Experiment gives RbOH (P21/m) a formation enthalpy of -419 kJ/mol, or -1.45 eV/atom (298 K). Within DFT-r2SCAN, RbOH [P2₁2₁2₁] is found to have a formation energy per atom of -1.41 eV atom⁻¹.

When CrGeTe3 (R-3) is measured, the spin stiffness is 38 meV Å² (give or take 7, a mean over directions, at low temperatures, from magnetisation by Bloch's law, on single crystals). Within r2SCAN+rVV10 fit to orders, CrGeTe₃ [R3̄] is found to have a magnon bandwidth from energy mapping of 80 meV, a Weiss temperature θ from a fit to spin-configuration energies of 224 K and a spin stiffness D (fit to magnetic orderings) of 102 meV Å².